| Formula | Symmetry | System | experiment | Theory | Remark | Result |
|---|---|---|---|---|---|---|
| AgAu₃Bi₄O₈ | #166 | - | - | HSE06 | - | calculated min. direct gap 1.624 eV |
| delafossite YCuO₂ | #166 | +3% biaxial strain in the (0001) plane, other dimensions held | - | OFR2 | - | calculated min. direct gap 2.735 eV |
| In₃Ga₃PAs₅ | #146 | +0.5% uniaxial strain along [0001] | - | HSE06 | - | calculated min. direct gap 0.474 eV |
| BaSiP₂O₈ | #12 | - | - | DD-RSH-CAM | - | calculated min. direct gap 9.966 eV |
| CdHfSi₂O₇ | #5 | - | - | PBEsol | - | calculated min. direct gap 3.798 eV |
| ZrS₂ | - | nanosheet | - | HSE06 | - | calculated min. direct gap 2.630 eV |
| PbGe₂Cl₆ | #12 | -2% uniaxial strain along [100] | - | PBE0 | - | calculated min. direct gap 4.422 eV |
| Mg₅PbSSe₅ | #146 | - | - | B3LYP | - | calculated min. direct gap 3.330 eV |
| AgCdHgBSe₄ | #82 | +1% uniaxial strain along [100] | - | HSE06 | - | calculated min. direct gap 0.922 eV; strain energy E_s 0.308 meV atom⁻¹; applied uniaxial stress (σ > 0 for tension) 0.430 GPa |
| Cd₂Zn₄S₅Te | #143 | - | - | GLLB-SC | - | calculated min. direct gap 2.794 eV |
| C₈H₂₆Al₂N₄ | #2 | - | - | HSE06+D3 | - | calculated min. direct gap 5.136 eV |
| ordered Si₀.₅Ge₀.₄Sn₀.₁ | #44 | at 2 GPa | - | HSE06 | - | calculated min. direct gap 0.626 eV |
| Pb₂ZrSnO₆ | #25 | +2% biaxial strain in the (001) plane | - | HSE06 | - | calculated min. direct gap 3.873 eV; strain energy E_s 9.825 meV atom⁻¹; average in-plane stress (tensile positive) 5.420 GPa |
| calcium-ferrite-type CaGa₂O₄ | - | - | - | MN12-SX | - | calculated min. direct gap 5.443 eV |
| C12H4N4S3 | Pna21 | at 3 GPa | - | DD-r2SCANH | - | calculated min. direct gap 2.234 eV |
| β-InSe | - | - | band gap = 1.34 eV (single crystal, 17 K, optical absorption edge) | GW (G0W0 from PBE) | - | calculated min. direct gap 1.225 eV |
| ordered Hg₀.₆Zn₀.₄Se | #8 | +1% uniaxial strain along [100] | - | r²SCAN | doubtful: the gap is so narrow that the bands may be crossed or inverted | calculated min. direct gap 0.086 eV |
| AlGa₃Sb₂As₂ | #160 | - | - | r2SCAN+D3(BJ) | doubtful: the gap is so narrow that the bands may be crossed or inverted | calculated min. direct gap 0.033 eV |
| ordered Si₀.₅Ge₀.₅ | #156 | - | - | evGW@r2SCAN | - | calculated min. direct gap 1.536 eV |
| Tl4AsP3S8Se8 | C2 | on the lattice of In4AsP3S8Se8 | - | PBEsol | - | calculated min. direct gap 0.671 eV |
| K2LiAg3V2O8 | P-4 | - | - | HSE06 | - | calculated min. direct gap 3.172 eV |
| BaZrO₃ | #140 | - | BaZrO3 (cubic perovskite, Pm-3m): smallest direct gap = 4.89 eV (UV-visible transmittance) | GW (G0W0 from r2SCAN) | - | calculated min. direct gap 4.954 eV; median optical excitation energy 10.07 eV |
| Mg₂AgAlTe₄ | #121 | -0.5% biaxial strain in the (100) plane | - | PBEsol | - | calculated min. direct gap 1.664 eV |
| α-rhombohedral B | - | +0.8% uniaxial strain along [11-20] | B (amorphous): smallest direct gap = 2.08 eV (298 K, onset of direct absorption, tentative assignment, 0.37 um film, optical absorption); unstrained B (β-rhombohedral, R-3m): hole mass = 1.8 m_e | HSE06 | - | calculated min. direct gap 2.496 eV; hole eff. mass (directional harmonic avg.) 0.274 m₀; strain energy E_s 0.606 meV atom⁻¹; applied uniaxial stress (σ > 0 for tension) 3.512 GPa |
| C₅H₁₀N₂O₆ | #4 | at 2 GPa | - | HSE06+D3(BJ) | - | calculated min. direct gap 6.537 eV |
| 21R-SiC | - | - | SiC (3C, F-43m): smallest direct gap = 6.0 eV (298 K) | PBEsol | - | calculated min. direct gap 2.836 eV |
| beta-Li₃PO₄ | - | -1% uniaxial strain along [100] | unstrained Li3PO4 (Pnma): optical gap = 8.16 eV (single crystal, 293 K, optical absorption edge at K = 100 cm-1) | GW (G0W0 from PBEsol) | - | calculated min. direct gap 9.054 eV |
| alpha-UO3 | P-3m1 | - | UO3 (P21): band gap = 2.17 eV (experimental value quoted from Idriss) | HSE06 | - | calculated min. direct gap 3.413 eV |
| Ba2TeSe2 | I4/mmm | - | - | GLLB-SC | - | calculated min. direct gap 2.825 eV |
| vacancy-ordered double perovskite Cs₂HfBr₆ | - | on the lattice of Cs2PoBr6 | - | PBEsol+D3(BJ)-ATM+SOC | - | calculated min. direct gap 3.002 eV |
| TiZr₃SSe₇ | #156 | +3.6% biaxial strain in the (0001) plane | - | HSE06+D3 | - | calculated min. direct gap 0.895 eV; strain energy E_s 26.28 meV atom⁻¹; average in-plane stress (tensile positive) 4.405 GPa |
| Sn₂OF₂ | #137 | - | - | PBEsol | - | calculated min. direct gap 2.182 eV |